BiTeCl (P63mc) by PBE+D3(BJ) -> formation enthalpy -0.63 eV atom⁻¹ [experiment: formation enthalpy = -165.2 kJ/mol (298 K, from decomposition vapour pressure data)]
CdO (F4̄3m, cubic), point defect Cdᵢ×, 32-site supercell, μ_O at the O-rich limit by PBE -> energy of formation 3.59 eV
double perovskite O₆Sr₂WZn (P2₁/c, monoclinic) by PBEsol -> minimum distance between any two atoms 1.924 Å
ordered Ge₀.₅Si₀.₅O₂(100) (Pmn2₁, orthorhombic), 8.3 Å thick by HSE06@PBE -> theoretical min. direct gap 2.901 eV
rock-salt AlAs (Fm-3m), (001) surface, 7.9 Å film by LDA (VWN) -> electronic DOS in a window of about ±0.2 eV centered on the Fermi energy 0.546 states/eV per atom
fcc In(001), 16.4 Å thick by PBEsol -> specific surface energy 0.50 J m⁻² [experiment: In (phase not stated): mean surface energy = 0.674 J/m² (high temperature, printed temperature unit doubtful)]
ordered AlAs₀.₅Sb₀.₅ (P4̄m2, tetragonal), point defect Sb_As×, 32 atoms per supercell by SCAN -> theoretical widest DOS gap near the Fermi level E_F 1.278 eV, theoretical highest occupied to lowest unoccupied eigenvalue gap 1.278 eV
MgO₄Ti₂ (I4₁/amd, tetragonal), point defect V_Ti×, vs. pure elements, 28 atoms/cell by PBEsol -> energy of formation 1.91 eV
MnTe₃Zn₂ (Cm, monoclinic), point defect Cl_Te (next to 2 Mn and 2 Zn), 1/18 substitution by MACE-MPA-0 (machine-learned potential) -> substitution energy -0.65 eV
CrSiTe₃ (R3̄, rhombohedral), 2D slab, N = 2 layers by PBE+D3(BJ) -> electron effective mass m* 0.61 m₀
ordered Mg₀.₅Zn₀.₅Se(112̄0) (R3m, rhombohedral), 8.3 Å thick by LAK -> EA 3.40 eV
ClNTi₂(101̄0) (P3̄m1, trigonal), 5.3 Å thick by PBE (remark: doubtful: it includes the strain energy of another functional's geometry) -> specific surface energy 0.16 J m⁻²
GeSiSn(010) (Cm, monoclinic), 4.2 Å slab, dangling bonds saturated with H by revPBE+D3(BJ) -> theoretical band gap 1.99 eV
zinc-blende GaP, point defect As_P, 1/16 substitution by PBEsol -> substitution energy 0.23 eV
ordered Si₁.₅Ge₀.₅C (Pmm2, orthorhombic), point defect V_C× (site 2 of 3), vs. pure elements, 24 atoms/cell by PBE -> energy of formation 2.21 eV
B2 AgSc (Pm3̄m, cubic) by PBEsol -> lattice parameter along the a axis 3.381 Å, crystal density 6.568 g/cm³, mean distance to the closest neighbouring atom 2.928 Å, minimum distance between any two atoms 2.928 Å [experiment: a = 3.412 Å (experimental lattice constant quoted from earlier work)]
ordered AlP₀.₅As₀.₅ (R3m, rhombohedral), point defect V_P×, 28 atoms per supercell by PBE+D3 -> total spin moment per cell 1 μB, highest spin moment of any atom 0.185 μB
ordered Mg₀.₅Zn₀.₅O(112̄0) (R3̄m, rhombohedral), 6.0 Å thick by rigid-ion Morse (force field) -> specific surface energy 1.96 J m⁻²
Zr4N4Cl3Br, sheet by r2SCAN -> electron effective mass m* 0.36 m₀
Ir₇Sc₄Si₆ (Im3̄m, cubic), point defect Ti_Sc, 1/8 substitution by PBEsol -> electronic DOS in a window of about ±0.4 eV centered on the Fermi energy 0.437 states/eV per atom
O₂Si(010) (Cc, monoclinic), 4.3 Å thick by WC (remark: doubtful: it includes the strain energy of another functional's geometry) -> specific surface energy 0.54 J m⁻² [experiment: O2Si (amorphous): mean surface energy = 0.259 J/m² (296 K, surface enthalpy, dried precipitated silica gel, heat of solution calorimetry)]
PbMgSeTe (R3m), (11-20) surface, 8.5 Å film by LDA -> theoretical band gap 1.50 eV
Mg2ZnHgSeTe3 (Pm) by r²SCAN+D3(BJ) (remark: doubtful: it includes the strain energy of another functional's geometry) -> formation enthalpy -0.72 eV atom⁻¹
CdSnP2 (R3m), Sb substituting for Sn, 1 in 7 by LDA (remark: doubtful: it includes the strain energy of another functional's geometry) -> substitution energy 1.00 eV
ordered AlTe₀.₂₅Se₀.₅S₀.₂₅ (P3m1, trigonal), point defect V_Te×, vs. pure elements, 32 atoms/cell by PBE+D3(BJ) -> energy of formation 1.78 eV
wurtzite AlN (P63mc) by HSE06@PBE -> theoretical widest DOS gap near the Fermi level E_F 5.601 eV, theoretical highest occupied to lowest unoccupied eigenvalue gap 5.601 eV [experiment: band gap = 6.2 eV (wurtzite, 300 K, direct)]
HfSe₄Sn (P2/m, monoclinic) by r²SCAN+D3(BJ) -> mean layer spacing 6.193 Å
AlO₃Sc (P3m1, trigonal), 2D slab, 1 monolayer by PBE+D3(BJ) (remark: doubtful) -> EA 6.54 eV
vacancy-ordered double perovskite Cl₆Cs₂Sn by GW (G₀W₀@PBEsol) -> theoretical band gap 5.10 eV [experiment: band gap = 3.9 eV (vacancy-ordered double perovskite)]
ordered In₂S₂Te₀.₅Se₀.₅ (P1, triclinic) by PET-OMat-S (machine-learned potential) -> bulk elastic modulus 58 GPa
alpha-Ge₂Mo(100), 9.5 Å thick by PBE -> electron work function 4.59 eV
CsCl-type MnPd(110), 4.3 Å thick by PBEsol (remark: not the ground state; doubtful) -> electron work function 4.51 eV